DFT results

## layered lithium iron(III) oxide [R$\bar{3}$m]
r2SCAN+U results
B/G: 1.65
longitudinal elastic wave velocity (v$_l$): 7.42 km s⁻¹
shear sound velocity: 4.29 km s⁻¹
mean sound velocity v$_m$: 4.76 km s⁻¹
Debye temperature (Θ$_D$): 678 K
lower limit of lattice thermal conductivity: 2.0 W m⁻¹ K⁻¹
lab value: LiFeO2 (alloy, Fm-3m): Debye temperature 592 K (calorimetric, T³ term of low-temperature heat capacity)

## PtCu2Zn [P4/mmm]
r2SCAN results
remark: metallic, and in good metals electrons carry most of the heat
B/G: 2.48
longitudinal elastic wave velocity (v$_l$): 4.71 km s⁻¹
shear sound velocity: 2.41 km s⁻¹
mean sound velocity v$_m$: 2.70 km s⁻¹
Debye temperature (Θ$_D$): 343 K
lower limit of lattice thermal conductivity: 0.97 W m⁻¹ K⁻¹

## Ti11Se4 [C2/m]
r2SCAN results
remark: metallic, and in good metals electrons carry most of the heat
B/G: 1.73
longitudinal elastic wave velocity (v$_l$): 6.22 km s⁻¹
shear sound velocity: 3.56 km s⁻¹
mean sound velocity v$_m$: 3.95 km s⁻¹
Debye temperature (Θ$_D$): 461 K
lower limit of lattice thermal conductivity: 1.1 W m⁻¹ K⁻¹

## tetragonal Zr$_2$Pt$_2$InBi [I$\bar{4}$2d]
r2SCAN results
B/G: 2.25
longitudinal elastic wave velocity (v$_l$): 4.36 km s⁻¹
shear sound velocity: 2.30 km s⁻¹
mean sound velocity v$_m$: 2.57 km s⁻¹
Debye temperature (Θ$_D$): 272 K
lower limit of lattice thermal conductivity: 0.63 W m⁻¹ K⁻¹

## Nd2Si2O7 [P21/c]
r2SCAN results
B/G: 2.16
longitudinal elastic wave velocity (v$_l$): 5.69 km s⁻¹
shear sound velocity: 3.05 km s⁻¹
mean sound velocity v$_m$: 3.40 km s⁻¹
Debye temperature (Θ$_D$): 437 K
lower limit of lattice thermal conductivity: 1.2 W m⁻¹ K⁻¹

## tetragonal Sr$_4$Cu$_2$WMoO$_{12}$ [P4/m]
r2SCAN results
B/G: 2.35
longitudinal elastic wave velocity (v$_l$): 5.89 km s⁻¹
shear sound velocity: 3.07 km s⁻¹
mean sound velocity v$_m$: 3.43 km s⁻¹
Debye temperature (Θ$_D$): 442 K
lower limit of lattice thermal conductivity: 1.3 W m⁻¹ K⁻¹

## tetragonal Ba$_2$Au$_4$AlSi$_3$ [P$\bar{4}$m2]
r2SCAN results
remark: metallic, and in good metals electrons carry most of the heat
B/G: 1.95
longitudinal elastic wave velocity (v$_l$): 3.88 km s⁻¹
shear sound velocity: 2.14 km s⁻¹
mean sound velocity v$_m$: 2.39 km s⁻¹
Debye temperature (Θ$_D$): 256 K
lower limit of lattice thermal conductivity: 0.59 W m⁻¹ K⁻¹

## monoclinic Y$_6$BiP$_3$Se$_2$ [C2/m]
r2SCAN results
remark: metallic, and in good metals electrons carry most of the heat
B/G: 1.52
longitudinal elastic wave velocity (v$_l$): 5.22 km s⁻¹
shear sound velocity: 3.09 km s⁻¹
mean sound velocity v$_m$: 3.42 km s⁻¹
Debye temperature (Θ$_D$): 350 K
lower limit of lattice thermal conductivity: 0.75 W m⁻¹ K⁻¹

## orthorhombic ZnMnSnSe$_4$ [Imma]
r2SCAN results
remark: metallic, and in good metals electrons carry most of the heat
B/G: 2.42
longitudinal elastic wave velocity (v$_l$): 4.18 km s⁻¹
shear sound velocity: 2.16 km s⁻¹
mean sound velocity v$_m$: 2.42 km s⁻¹
Debye temperature (Θ$_D$): 250 K
lower limit of lattice thermal conductivity: 0.57 W m⁻¹ K⁻¹

## tetragonal Ni$_5$S$_4$ [I$\bar{4}$2m]
r2SCAN results
remark: metallic, and in good metals electrons carry most of the heat
B/G: 2.65
longitudinal elastic wave velocity (v$_l$): 5.73 km s⁻¹
shear sound velocity: 2.87 km s⁻¹
mean sound velocity v$_m$: 3.22 km s⁻¹
Debye temperature (Θ$_D$): 394 K
lower limit of lattice thermal conductivity: 1.1 W m⁻¹ K⁻¹

## rhombohedral PuB$_2$C [R$\bar{3}$m]
r2SCAN results
remark: metallic, and in good metals electrons carry most of the heat
B/G: 1.29
longitudinal elastic wave velocity (v$_l$): 5.69 km s⁻¹
shear sound velocity: 3.52 km s⁻¹
mean sound velocity v$_m$: 3.88 km s⁻¹
Debye temperature (Θ$_D$): 512 K
lower limit of lattice thermal conductivity: 1.4 W m⁻¹ K⁻¹
lab value: Debye temperature 390 K (ThB2C-type rhombohedral, calorimetric, relaxation calorimetry)

## HfCoSi [Pnma]
r2SCAN results
remark: metallic, and in good metals electrons carry most of the heat
B/G: 1.71
longitudinal elastic wave velocity (v$_l$): 5.61 km s⁻¹
shear sound velocity: 3.21 km s⁻¹
mean sound velocity v$_m$: 3.57 km s⁻¹
Debye temperature (Θ$_D$): 437 K
lower limit of lattice thermal conductivity: 1.1 W m⁻¹ K⁻¹